RuNiGe2 (P21) by MACE-MPA-0 (machine-learned potential) => G_VRH 61.05 GPa, Young's modulus (Voigt–Reuss–Hill average) 160.1 GPa, Poisson's ratio (Voigt–Reuss–Hill average) 0.311, isotropic aggregate VP 4.903 km/s, polycrystalline shear wave velocity 2.568 km/s, elastic-constant Debye temperature TD 357.6 K
ZnSiO3 (R3c) by SevenNet-l3i5 (machine-learned potential) => G_VRH 123.8 GPa, Young's modulus (Voigt–Reuss–Hill average) 314.7 GPa, elastic constant C11 466.3 GPa, elastic constant C12 194.4 GPa, elastic constant C13 115.7 GPa, elastic constant C33 333.4 GPa
zinc-blende GaN by DFT (PBEsol) => G_VRH 106.4 GPa, Young's modulus (Voigt–Reuss–Hill average) 268.5 GPa, elastic constant C11 270.1 GPa, elastic constant C12 146.8 GPa, elastic constant C44 153.3 GPa, Poisson's ratio (Voigt–Reuss–Hill average) 0.262 [experiment: C11 285 GPa (4.7 K, picosecond acoustics); GaN (F-43m): Young's modulus 293 GPa (film, Berkovich nanoindentation), C12 149 GPa (film, 515 nm, 295 K, surface Brillouin scattering), C44 157.7 GPa (film, 515 nm, 295 K, surface Brillouin scattering); GaN (P63mc): shear modulus 123 GPa (isotropic average of measured elastic constants), Poisson's ratio 0.18 (single crystal, 298 K)]
Lu2ScTaO7 (Ama2) by MACE-MPA-0 (machine-learned potential) => G_VRH 87.14 GPa, Young's modulus (Voigt–Reuss–Hill average) 218.9 GPa, highest Γ-point phonon frequency of the simulation cell 890.2 cm^-1, energy relative to the composition-weighted average of Lu3TaO7 and Sc3TaO7 in their C2221 forms -9.362 meV per atom, Poisson's ratio (Voigt–Reuss–Hill average) 0.256, isotropic aggregate VP 5.645 km/s
InAlN2 (R-3m) by r2SCAN meta-GGA => G_VRH 140.3 GPa, Young's modulus (Voigt–Reuss–Hill average) 348.1 GPa, elastic constant C11 430.6 GPa, elastic constant C12 142.0 GPa, elastic constant C13 92.03 GPa, elastic constant C33 502.9 GPa
Fe2Te3S (Pm) by SevenNet-l3i5 (machine-learned potential) => G_VRH 35.94 GPa, Young's modulus (Voigt–Reuss–Hill average) 94.62 GPa, highest Γ-point phonon frequency of the simulation cell 295.8 cm^-1, energy relative to the composition-weighted average of FeTe2 and FeS2 in their Pnnm forms 70.91 meV per atom, Poisson's ratio (Voigt–Reuss–Hill average) 0.316, isotropic aggregate VP 4.242 km/s
Ba2OI2 (Ibam) by MACE-MPA-0 (machine-learned potential) => G_VRH 10.28 GPa, Young's modulus (Voigt–Reuss–Hill average) 26.89 GPa, highest Γ-point phonon frequency of the simulation cell 376.1 cm^-1, Poisson's ratio (Voigt–Reuss–Hill average) 0.307, isotropic aggregate VP 2.762 km/s, polycrystalline shear wave velocity 1.456 km/s
Al3As2Bi (I-4m2) by DFT (PBEsol) => G_VRH 32.03 GPa, Young's modulus (Voigt–Reuss–Hill average) 81.69 GPa, elastic constant C11 111.5 GPa, elastic constant C12 25.37 GPa, elastic constant C13 45.68 GPa, elastic constant C33 88.39 GPa
LiCuIn2Te4 (I-4) by DFT (PBEsol) => G_VRH 14.88 GPa, Young's modulus (Voigt–Reuss–Hill average) 39.30 GPa, energy relative to the composition-weighted average of CuInTe2 and LiInTe2 in their I-42d forms 5.103 meV per atom, Poisson's ratio (Voigt–Reuss–Hill average) 0.321, isotropic aggregate VP 3.215 km/s, polycrystalline shear wave velocity 1.651 km/s
PtCu2Al2 (C2/m) by PET-OMat-S (machine-learned potential) => G_VRH 47.31 GPa, Young's modulus (Voigt–Reuss–Hill average) 128.2 GPa, Poisson's ratio (Voigt–Reuss–Hill average) 0.354, isotropic aggregate VP 4.779 km/s, polycrystalline shear wave velocity 2.270 km/s, elastic-constant Debye temperature TD 318.5 K
MgZnCl4 (P2/m) by PET-MAD-S 1.6+D3(BJ) (machine-learned potential) => G_VRH 15.59 GPa, Young's modulus (Voigt–Reuss–Hill average) 39.40 GPa
diamond cubic Si by DFT (PBEsol) => G_VRH 61.61 GPa, Young's modulus (Voigt–Reuss–Hill average) 151.6 GPa, elastic constant C11 156.4 GPa, elastic constant C12 62.42 GPa, elastic constant C44 73.84 GPa, Poisson's ratio (Voigt–Reuss–Hill average) 0.231 [experiment: shear modulus 66.2 GPa, Young's modulus 161 GPa (polycrystal), C11 167.72 GPa, C12 64 GPa (cubic, single crystal, 298 K), C44 80 GPa (single crystal, 300 K), Poisson's ratio 0.28 (diamond cubic, 300 K, (100) orientation)]
In6Al4As8SbP (P1) by PET-MAD-S 1.6 (machine-learned potential) => G_VRH 30.15 GPa, Young's modulus (Voigt–Reuss–Hill average) 77.37 GPa, highest Γ-point phonon frequency of the simulation cell 375.8 cm^-1, energy relative to the composition-weighted average of In3Al2As4Sb and In3Al2As4P in their Cm forms 2.448 meV per atom
chalcopyrite-type ZnSiP2 by DFT-LDA => G_VRH 58.60 GPa, Young's modulus (Voigt–Reuss–Hill average) 146.7 GPa, elastic constant C11 153.0 GPa, elastic constant C12 69.27 GPa, elastic constant C13 72.89 GPa, elastic constant C33 151.4 GPa
LaFeO3 (Pm-3m) by MACE-MPA-0 (machine-learned potential) => G_VRH 92.14 GPa, Young's modulus (Voigt–Reuss–Hill average) 234.6 GPa, elastic constant C11 292.8 GPa, elastic constant C12 112.0 GPa, elastic constant C44 93.33 GPa, Poisson's ratio (Voigt–Reuss–Hill average) 0.273 [experiment: LaFeO3 (Pnma): Young's modulus 213 GPa (ceramic)]
InGaSeTe (P3m1) by PET-OMat-S+D3(BJ) (machine-learned potential) => G_VRH 15.29 GPa, Young's modulus (Voigt–Reuss–Hill average) 38.77 GPa, elastic constant C11 65.29 GPa, elastic constant C12 21.12 GPa, elastic constant C13 11.38 GPa, elastic constant C33 41.16 GPa